The neutral potassium vacancy (6-fold site) in trigonal ordered K1.5Na0.5PO3F in P-3m1, no. 164 (calculated in a cell of 28 atoms) was studied in r2SCAN+D3(BJ), where its largest single-site spin moment (m_max) equals 0.121 Bohr magnetons.

A neutral arsenic-on-phosphorus antisite (site 3 of 4) in trigonal Ga6P4AsSb in P3m1, no. 156 (calculated in a cell of 36 atoms) was studied in DFT (r2SCAN), where its calculated max. energy gap near EF equals 0.234 eV and its calculated energy gap between occupied and unoccupied states equals 0.234 eV.

Within MS-B86bl, rhombohedral AgCu8 in R-3, no. 148 (remark: doubtful: it includes the strain energy of another functional's geometry) is found to have an E_form of 0.0 eV atom⁻¹.

Within DFT (r2SCAN), a neutral indium-on-arsenic antisite (next to 4 In) in tetragonal ordered In0.8Al0.2As0.8Sb0.2 in I-4m2, no. 119 (calculated in a cell of 30 atoms) is found to have an average outward breathing displacement of the defect's nearest neighbours of 0.107 Å and a largest atomic shift in the host crystal of 0.132 Å.

orthorhombic TaSe2 in Cmce, no. 64 was studied in rVV10, where its volume per atom equals 23 Å^3/atom. In the lab, TaSe2 (P63/mmc) shows a volume of 21.67 Å³/atom (diffraction).

A (001) slab of tetragonal TaRh2 in I41/amd, no. 141 (17.9-Å-thick slab) was studied in DFT (LDA), where its DOS within ~0.2 eV of EF equals 0.579 states/eV per atom.

A neutral carbon interstitial in tetragonal LaPdGa5 in P4/mmm, no. 123 (calculated in a cell of 28 atoms) was studied in DFT (r2SCAN), where its largest atomic shift in the host crystal equals 0.834 Å.

Within MS1, the neutral palladium vacancy (site 2 of 4) in monoclinic Pd7In3 in C2/m, no. 12 (calculated in a cell of 30 atoms) is found to have a DOS within ~0.4 eV of EF of 0.375 states/eV per atom.

A neutral native selenium interstitial in tetragonal Sr2Cu3Se2O2 in I4/mmm, no. 139 (36-atom simulation cell, with respect to the elemental phases) was studied in DFT-PBEsol (remark: doubtful: a missing or small moment may come from starting with too little spin, or none), where its E_form equals 2.2 eV.

Within DFT-PBEsol, indium at the ruthenium position in orthorhombic RuAl2 in Fddd, no. 70 (substitution level 1/8) is found to have a substitution energy of 4.8 eV.

Within hybrid DFT (HSE06), monoclinic Ni2Fe2Co3 in Cm, no. 8 is found to have a net spin moment of 1.9 μB/atom.

Within SCAN+rVV10, a (11-20) slab of rhombohedral Ti2RhC in R-3m, no. 166 (8.9-Å-thick slab) is found to have an E_vac − EF of 3.7 eV.